Benchmark for tetragonal TlS (I4/mcm)

### Lattice constant c
| source | value | notes |
|---|---|---|
| RPBE | 7.101 Å | calculated |
| revPBE | 7.064 Å | calculated |
| BEEF-vdW | 7.044 Å | calculated |
| B3LYP | 7.055 Å | calculated |
| DFT-PBEsol | 6.812 Å | calculated |
| r2SCAN+D4 | 6.953 Å | calculated |
| hybrid DFT (HSE06) | 6.892 Å | calculated |
| vdW-DF2 | 7.227 Å | calculated |
| HSE06+D3 | 6.779 Å | calculated |
| DFT-PBE | 6.971 Å | calculated |
| MS2 | 6.847 Å | calculated |
| DFT (r2SCAN) | 6.9 Å | calculated |
| PBE0 | 6.889 Å | calculated |
| DFT (LDA) | 6.736 Å | calculated |
| experiment | 6.8 Å | TlSe type (B37), tetragonal, X-ray diffraction |
| experiment | 6.79 Å | powder X-ray diffraction at room temperature |
| experiment | 6.807 Å | synthetic |

### Electron mass
| source | value | notes |
|---|---|---|
| r2SCAN+rVV10 | 0.33 m_e | calculated |
| experiment | 0.07 m_e | tetragonal |

### Band gap
| source | value | notes |
|---|---|---|
| r2SCANh | 1.40 eV | calculated |
| DFT-PBE | 0.62 eV | calculated |
| hybrid DFT (HSE06) | 1.07 eV | calculated |
| mBJ | 1.16 eV | calculated |
| evGW0, on the r2SCAN+rVV10 structure | 1.47 eV | calculated |
| PBE0, on the r2SCAN+rVV10 structure | 1.71 eV | calculated |
| DFT-PBEsol | 0.25 eV | calculated |
| DFT (LDA) | 0.46 eV | calculated |
| r2SCAN, corrected for spin-orbit coupling | 0.80 eV | calculated |
| vdW-DF3-opt2 | 0.25 eV | calculated |
| PBE0 | 2.17 eV | calculated |
| B3LYP | 2.16 eV | calculated |
| TASK, on the r2SCAN+rVV10 structure | 1.01 eV | calculated |
| DFT (r2SCAN) | 0.83 eV | calculated |
| experiment | 0.96 eV | single crystal, thermal gap from intrinsic conductivity normal to the cleavage plane |
| experiment | 1.1 eV | single crystal |
| experiment | 0.9 eV | - |
| experiment | 0.94 eV | thermal gap from electrical transport |

### Volume
| source | value | notes |
|---|---|---|
| BLYP | 31.11 Å³/atom | calculated |
| revPBE+D3 | 25.7 Å³/atom | calculated |
| PBE0 | 27.1 Å³/atom | calculated |
| DFT (r2SCAN) | 26.75 Å³/atom | calculated |
| vdW-DF-cx | 25.38 Å³/atom | calculated |
| SevenNet-l3i5 (machine-learned potential) | 27.78 Å³/atom | calculated |
| rVV10 | 27.13 Å³/atom | calculated |
| vdW-DF2 | 30.36 Å³/atom | calculated |
| B3LYP | 29.76 Å³/atom | calculated |
| DFT-PBE | 28.02 Å³/atom | calculated |
| DFT (LDA) | 24.2 Å³/atom | calculated |
| hybrid DFT (HSE06) | 27.13 Å³/atom | calculated |
| vdW-DF | 30.23 Å³/atom | calculated |
| DFT-PBEsol | 25.29 Å³/atom | calculated |
| experiment | 25.76 Å³/atom | diffraction |

### Density
| source | value | notes |
|---|---|---|
| DFT (LDA) | 8.11 g/cm³ | calculated |
| HSEsol | 7.7 g/cm³ | calculated |
| DFT (r2SCAN) | 7.34 g/cm³ | calculated |
| optB86b-vdW | 7.54 g/cm³ | calculated |
| r2SCAN+rVV10 | 7.61 g/cm³ | calculated |
| experiment | 7.62 g/cm³ | tetragonal |
| experiment | 7.61 g/cm³ | tetragonal |

### Formation energy
| source | value | notes |
|---|---|---|
| hybrid DFT (HSE06) | -0.257 eV/atom | calculated |
| HSE06+D3 | -0.289 eV/atom | calculated |
| DFT (LDA) | -0.274 eV/atom | calculated |
| BLYP | -0.227 eV/atom | calculated |
| RPBE | -0.189 eV/atom | calculated |
| HSE06, corrected for spin-orbit coupling | -0.211 eV/atom | calculated |
| rVV10 | -0.244 eV/atom | calculated |
| PBE0 | -0.277 eV/atom | calculated |
| r2SCAN+rVV10, corrected for spin-orbit coupling | -0.283 eV/atom | calculated |
| DFT-PBE | -0.211 eV/atom | calculated |
| vdW-DF2 | -0.285 eV/atom | calculated |
| DFT (r2SCAN) | -0.327 eV/atom | calculated |
| DFT-PBEsol | -0.214 eV/atom | calculated |
| r2SCAN0 | -0.357 eV/atom | calculated |
| experiment | -52.72 kJ/mol, or -0.2732 eV/atom | formation enthalpy, 298 K |